Simulation summary

Within DFT-HSE06, InGa4P5 in R3m is found to have a calculated smallest direct gap of 2.011 eV.
Within DFT-PBEsol, lanthanum lutetium oxide(10-11) surface in R-3 (thickness t = 9.6 Å) is found to have a calculated smallest direct gap of 2.910 eV. In the lab, LaLuO3 (Pnma) shows an optical gap of 5.6 eV (at an unstated temperature, on a single crystal).
PbCs2Cl2Br2(100) surface in I4/mmm (thickness t = 5.6 Å) was studied in HISS, where its calculated smallest direct gap equals 4.733 eV.
Within DFT-r2SCAN, lead(II,IV) oxide(100) surface in Pbam (thickness t = 10.2 Å) is found to have a calculated smallest direct gap of 1.881 eV.
Within HSEsol, lead(II) sulfide in P63/mmc is found to have a calculated smallest direct gap of 0.228 eV. As measured, PbS (rocksalt, Fm-3m) has a smallest direct gap of 0.41 eV (300 K).
Pb3S2Se(100) surface in Immm (thickness t = 4.2 Å) was studied in HSEsol+SOC, where its calculated smallest direct gap equals 2.086 eV.
barium chromate(100) surface in Pnma (thickness t = 9.0 Å) was studied in rMS-RPBEl, where its calculated smallest direct gap equals 2.826 eV. In the lab, bulk BaCrO4 (Pnma) shows a band gap of 2.6 eV.
A sheet of CdPSe2S in C2/m (1 layer) was studied in LDA+SOC, where its calculated smallest direct gap equals 1.733 eV.
In2Ag2GeO6(010) surface in C2/m (thickness t = 9.5 Å) was studied in HISS, where its calculated smallest direct gap equals 2.492 eV.
Within DFT-HSE06, Be2MgN2 in P-3m1 is found to have a calculated smallest direct gap of 6.626 eV.
YWB4 in Pbam was studied in DFT-r2SCAN, where its calculated smallest direct gap equals 0.436 eV.
Within r2SCAN+SOC, GaAl2As3 in Pmn21 is found to have a calculated smallest direct gap of 1.652 eV.